First-principles data

compound; space group; case; theory; remark; result; experiment
triclinic CuIn3Si2; No. 1; -; DFT (r2SCAN); -; formation enthalpy 0.0 eV per atom; -
CdFe2Te4; I-42m; -; DFT (r2SCAN); -; "shear elastic modulus 12 GPa; Young's modulus of elasticity 31 GPa"; -
hexagonal MgSe (magnesium selenide); No. 194; nonmagnetic calculation; r2SCAN+rVV10; -; "theoretical density 3.52 g/cm³; cohesive energy of the solid 3.67 eV per atom"; MgSe (phase not stated): density 4.21 g/cm³, cohesive energy 662 kJ/mol (heats of formation)
orthorhombic Ru2SO6; No. 19; -; r2SCAN+rVV10; -; "theoretical density 5.25 g/cm³; energy relative to competing phases 66 meV/atom; cohesive energy of the solid 4.89 eV per atom; electronic DOS g(E_F) 0.29 per eV per atom"; -
tetragonal BaAgCuSiSe4; No. 82; -; r2SCAN+rVV10; -; formation enthalpy -0.9 eV per atom; -
CrIrO5; C2; -; DFT (r2SCAN); -; net spin moment 0.0 μ_B/atom; -
SrCd2O3; Immm; -; DFT (r2SCAN); -; formation enthalpy -1.8 eV per atom; -
orthorhombic Ba3FeTiN4; No. 52; -; DFT (r2SCAN); -; formation enthalpy -1.0 eV per atom; -
monoclinic BiSc2AlTe5; No. 6; -; r2SCAN+rVV10; -; net spin moment 0.0 μ_B/atom; -
ScRuSn2; Pbam; -; DFT (r2SCAN); -; cell volume per atom 20 Å³ per atom; -
orthorhombic Ca2TaN3; No. 36; nonmagnetic calculation; DFT (r2SCAN); -; "theoretical density 5.18 g/cm³; cohesive energy of the solid 5.89 eV per atom"; -
cubic La2ThSi3O11; No. 201; -; DFT (r2SCAN); -; calculated bandgap energy 4.9 eV; -
monoclinic Sc3ZrO6; No. 11; -; DFT (r2SCAN); -; bulk modulus K 200 GPa; -
orthorhombic TaCoSi2; No. 62; -; DFT (r2SCAN); -; cell volume per atom 13 Å³ per atom; -
monoclinic NiPdCl4; No. 10; -; r2SCAN+U; -; formation enthalpy -0.8 eV per atom; -
tetragonal ZrTa2Zn; No. 99; -; DFT (r2SCAN); -; "theoretical density 11.83 g/cm³; energy relative to competing phases 11 meV/atom; cohesive energy of the solid 5.92 eV per atom; electronic DOS g(E_F) 0.72 per eV per atom"; -
hexagonal Mg2B5; No. 175; -; DFT (r2SCAN); -; net spin moment 0.0 μ_B/atom; -
rhombohedral Mg3MnO4; No. 166; -; DFT (r2SCAN); -; "largest site-resolved magnetic moment 4.16 μB; saturation magnetization 0.00 T; ferromagnetic stabilization energy relative to the lowest competing magnetic order -76 meV per magnetic atom"; -
tetragonal BeWO4 (beryllium tungstate); No. 141; -; DFT (r2SCAN); -; net spin moment 0.0 μ_B/atom; -
WNiRu; P21/m; -; DFT (r2SCAN); -; formation enthalpy 0.0 eV per atom; -
rhombohedral LiVF3; No. 161; -; r2SCAN+U; not an altermagnet; "maximum spin polarization of the current over all directions 0.00 %; largest altermagnetic band splitting 0.00 eV; average AM spin splitting 0.000 eV"; -
GeO2; I4/m; -; DFT (r2SCAN); -; calculated bandgap energy 3.8 eV; GeO2 (rutile, P42/mnm): band gap 4.6 eV (single crystal, spectroscopic ellipsometry)
In4C4PH12ClF12; F-43m; -; HSEsol; -; "calculated minimum direct band gap 0.69 eV; calculated E_gap with SO coupling 0.56 eV; theoretical density 3.68 g/cm³; energy relative to competing phases 68 meV/atom"; -
tetragonal Ni3Pt4(107) slab; No. 139; -; DFT (r2SCAN); -; E_surf 1.8 J m-2; -